Simulation summary

Te24O49 [P1] by r²SCAN+rVV10 -> net magnetic moment μ 0.00 μB per atom
Cs2TiP4O13 [P-1] by hybrid DFT (HSE06) -> net magnetic moment μ 0.00 μB per atom
(100) AgBi2NbTe2O10 surface [P-1], slab: large by the study of adsorption in HSE06+D4 (starting from r²SCAN's structures) -> adsorption energy E_ads of CO calculated using HSE06 with the D4 dispersion correction -0.77 eV
(0001) In2SiB6O12 surface [R-3] by DFT (r2SCAN) -> semi-local DFT ionization potential (IP) 5.60 eV, E_vac − E_CBM (semilocal DFT) 1.68 eV
(311) Au3TaSe4 surface [P-43m] by r²SCAN+rVV10 (remark: may be polar) -> E_surf 0.55 J m-2
Ni5Zn3GaAs [Cm] by r²SCAN+rVV10 -> formation energy from the elements -0.26 eV per atom
NaNi7Bi [P4/nmm] by r²SCAN+rVV10 (remark: the magnetic order is undecided) -> largest atomic magnetic moment 0.88 μ_B, μ0M 0.40 T, magnitude of the spin polarization at the Fermi level 61 %, energy gain of the FM state over the most stable alternative spin configuration 0.0 meV per magnetic atom
KCa7YCu7F32 [P2] by r²SCAN+U (remark: the magnetic order is undecided) -> net magnetic moment μ 0.02 μB per atom
(211) Ca4Pt7Ga6 surface [Im-3m] by DFT (r2SCAN) -> workfunction 3.43 eV
Ta3Co4Zn [R-3m] by DFT (r2SCAN) -> largest atomic magnetic moment 1.50 μ_B, μ0M 0.53 T, magnitude of the spin polarization at the Fermi level 100 %, energy gain of the FM state over the most stable alternative spin configuration 4 meV per magnetic atom
Na3BiO4 [P2/c] by hybrid DFT (HSE06) -> computed Eg (direct) 2.73 eV, computed band gap in the presence of spin-orbit coupling 2.61 eV [expt.: band gap = 2.61 eV (monoclinic, powder)]
BaIn2GeN4 [I-42m] by r²SCAN+rVV10 -> V/N 15.2 Å3/atom